Computed values

PBEsol predicts that tetragonal Cd2Zn3Te5 (I-4m2) ([100]–[001] shear strain: +1.2%) (remark: without LO-TO splitting) has a highest optical phonon frequency at Γ of 190 cm^-1.
r2SCAN gives rhombohedral ZnIn4As4S (R3m) (remark: without LO-TO splitting) a highest optical phonon frequency at Γ of 306 cm^-1.
r2SCAN predicts that cubic PdIn (Pm-3m) (-0.8% axial strain in the [110] direction) (remark: without LO-TO splitting) has a highest optical phonon frequency at Γ of 144 cm^-1.
r2SCAN+D3(BJ) gives triclinic HgGaI4 (P-1) (remark: without LO-TO splitting) a highest optical phonon frequency at Γ of 245 cm^-1.
PET-OMat-S (machine-learned potential) predicts that monoclinic BaCaPd (P2_1/m) (remark: without LO-TO splitting) has a highest optical phonon frequency at Γ of 172 cm^-1.
PBEsol gives trigonal Ga3AlN3As (P3m1) (remark: without LO-TO splitting) a highest optical phonon frequency at Γ of 716 cm^-1.
PET-OMat-S (machine-learned potential) gives tetragonal Zr2RuSi2 (P4/mbm) (remark: without LO-TO splitting) a highest optical phonon frequency at Γ of 445 cm^-1.
PBEsol predicts that orthorhombic Hf2InGa (Amm2) (remark: without LO-TO splitting) has a highest optical phonon frequency at Γ of 225 cm^-1.
MACE-MPA-0 (machine-learned potential) gives hexagonal Ni6Ge2Si (P-6) (remark: without LO-TO splitting) a highest optical phonon frequency at Γ of 360 cm^-1.
HSE06 gives chalcopyrite CuGaSe2 (I-42d) (+1.6% uniaxial strain along [100], other dimensions held) (remark: without LO-TO splitting) a highest optical phonon frequency at Γ of 242 cm^-1. Experimentally, unstrained CuGaSe2 (I-42d) has a highest zone-centre phonon of 257 cm⁻¹ (polarised infrared reflectivity).
PBEsol gives In2GaN2As (P3m1) (remark: without LO-TO splitting) a highest optical phonon frequency at Γ of 581 cm^-1.
HSE06 predicts that Sr2Bi2O7 (Imma) (-0.5% biaxial strain in the (010) plane) (remark: without LO-TO splitting) has a highest optical phonon frequency at Γ of 721 cm^-1.
r2SCAN predicts that triclinic Cd2MgZn3Se6 (P1) (fixed Cd2MgZn3S6 cell) (remark: without LO-TO splitting) has a highest optical phonon frequency at Γ of 375 cm^-1.
r2SCAN gives rhombohedral Cd3Zn2Se2Te3 (R3m) (ε_biax = +1.5% in the (0001) plane) (remark: without LO-TO splitting) a highest optical phonon frequency at Γ of 215 cm^-1.
PET-OMat-S (machine-learned potential) predicts that Sn3PbSi2 (Imm2) (remark: without LO-TO splitting) has a highest optical phonon frequency at Γ of 307 cm^-1.
rev-vdW-DF2 predicts that AuSnSb2 (Cmmm) (remark: without LO-TO splitting) has a highest optical phonon frequency at Γ of 132 cm^-1.
PET-OMat-S (machine-learned potential) gives tetragonal CaIrSn3 (I4mm) (remark: without LO-TO splitting) a highest optical phonon frequency at Γ of 202 cm^-1.
PBEsol gives K3ClBr2 (P-3m1) (at 2 GPa) (remark: without LO-TO splitting) a highest optical phonon frequency at Γ of 187 cm^-1.
MACE-MPA-0+D3(BJ) (machine-learned potential) predicts that Ba3NiO4 (R-3c) (remark: without LO-TO splitting) has a highest optical phonon frequency at Γ of 474 cm^-1.
r2SCAN gives GaAl4N2As3 (I-4m2) (remark: without LO-TO splitting) a highest optical phonon frequency at Γ of 567 cm^-1.
HSE06 predicts that orthorhombic In3AlP2As2 (Amm2) (+1.5% axial strain in the [001] direction) (remark: without LO-TO splitting) has a highest optical phonon frequency at Γ of 364 cm^-1.
SevenNet-0 (machine-learned potential) predicts that trigonal Ga2NAs (P3m1) (+1.5% biaxial strain parallel to (11-20), zero out-of-plane strain) (remark: without LO-TO splitting) has a highest optical phonon frequency at Γ of 457 cm^-1.
PBEsol gives NiAs-type niobium monosulfide (ε_biax = -1.5% in the (10-10) plane) (remark: without LO-TO splitting) a highest optical phonon frequency at Γ of 410 cm^-1.
r2SCAN predicts that orthorhombic Cd2Hg2ZnS5 (Imm2) (remark: without LO-TO splitting) has a highest optical phonon frequency at Γ of 297 cm^-1.